crystal  symmetry  case  method  remark  result  experiment
TaVO4  No. 109  -  Boltzmann equation in the hybrid HSE06  -  mean relative phonon linewidth at 300 K (BTE, HSE06) 1.64 %  -
La2CCl  No. 166  -  DFT-r2SCAN  -  bulk elastic modulus 68 GPa  -
MgZn4Se5  No. 156  -  DFT-HSE06  -  computed minimum direct band gap 2.57 eV  -
TiMoN2  No. 194  -  time-dependent r²SCAN  -  position of the main maximum of −Im(1/ε) in TD-DFT 27.2 eV  -
CaNdAlO4  I4mm  -  r²SCAN+U  -  formation enthalpy -3.55 eV/atom  -
AcPd2Bi2  P21/m  -  r²SCAN+rVV10  -  rigidity modulus 23 GPa; Young's modulus 63 GPa  -
PbHoCuSe3  No. 62  -  DFT-HSE06  4f levels left out  computed band-gap energy 2.03 eV  -
BiZrO4  No. 2  element: O, site: O5  the Bethe-Salpeter equation for an X-ray absorption spectrum (on r²SCAN's bands)  at one of O's 8 sites  σ_abs at the first O K-edge XAS peak (BSE) 0.36 Mb  -
Ba5Bi2O2  No. 46  -  DD-RSH-CAM with spin-orbit coupling  -  computed band-gap energy 1.17 eV  -
Mg6CdZnO8  P4/mmm  -  DFT-r2SCAN  -  aa component of the lattice thermal conductivity tensor at 300 K (BTE with r2SCAN force constants) 11.66 W/(m·K); r2SCAN lattice thermal conductivity κ_L in the b direction at 300 K from the phonon Boltzmann equation 11.66 W/(m·K); lattice thermal conductivity along [001] at 300 K obtained by solving the BTE with r2SCAN force constants 10.71 W/(m·K); Λ at κ_cum/κ_L = 0.5 (r2SCAN phonon BTE, 300 K) 63.3 nm; average lattice thermal conductivity κ_L at 300 K without isotope scattering (Boltzmann transport equation, r2SCAN) 11.58 W/(m·K); τ_4ph⁻¹/τ_tot⁻¹ for heat-carrying modes (r2SCAN-BTE, T = 300 K) 7.4 %  -
CdCN2  No. 166  -  evGW0 from r²SCAN  -  minimum direct band gap (evGW0) 4.31 eV  -
La3Bi2Se  No. 164  -  DFT-r2SCAN  -  net magnetization 0.00 μB per atom  -
PbSn4Te5  No. 139  -  r²SCAN+rVV10  -  formation enthalpy -0.32 eV/atom  -
Cu2ZnSnSe4  No. 121  -  DFT-r2SCAN  -  atomic volume 23.1 Å³/atom  volume 22.93 Å³/atom (diffraction)
(101) Hf2Pd surface  No. 140  -  DFT-r2SCAN  -  surface formation energy 1.93 J m-2  -
ZrOTe  No. 129  -  Boltzmann equation in r²SCAN+rVV10  -  wave-like tunneling fraction of the lattice thermal conductivity at 300 K from the Boltzmann transport equation with r2SCAN 1.00 %; r2SCAN+rVV10 anisotropy ratio (max/min) of the lattice thermal conductivity at 300 K 6.49; lattice thermal conductivity along the least conductive direction at 300 K (BTE, r2SCAN) 2.09 W/(m·K); mode-averaged phonon linewidth normalized by frequency at 300 K in r2SCAN with van der Waals corrections 1.7 %; mean κ_lat at T = 300 K obtained by solving the phonon Boltzmann equation with r2SCAN force constants 9.73 W/(m·K)  -